Calculated properties

the Pd1 Sn4(001) surface (space group Ccce, No. 68) (9.8 Å film) was studied in DFT-PBE, where its surface energy σ equals 0.62 J m-2. When C2 N3 Ti5 (alloy, Fm-3m) is measured, the Young's modulus is 459 GPa (298 K, sound velocity). When TiC0.40N0.60 (rocksalt (B1), Fm-3m) is measured, the shear modulus is 200 GPa (ceramic, 300 K, surface Brillouin scattering). Within PET-OMat-S (machine-learned potential), C2 N3 Ti5 (space group R3̄m, No. 166) is found to have a polycrystalline shear modulus in the Voigt-Reuss-Hill approximation of 174.2 GPa, a VRH-averaged elastic modulus E of 424.4 GPa, a stiffness matrix element C11 of 483.0 GPa, a stiffness matrix element C12 of 134.1 GPa, a stiffness matrix element C13 of 139.6 GPa and a stiffness matrix element C33 of 466.6 GPa. Within DFT (LDA), phosphorus substituting for selenium (site 1 of 3) in Mo1 S1 Se3 V1 (space group P3m1, No. 156) (under -1% of biaxial strain in the (0001) plane, 16.7% P) is found to have a density of states within about 0.4 eV of the Fermi energy of 0.273 states/eV per atom, a total spin moment m_s of the cell of 0.001 μB, a largest on-site spin moment of 0.000 μB and a spin polarization P close to the Fermi level of -11.22 %. Within r2SCAN+D3(BJ), a 2D form of S3 Se1 Sn2 is found to have a valence band maximum below the vacuum level of 6.51 eV.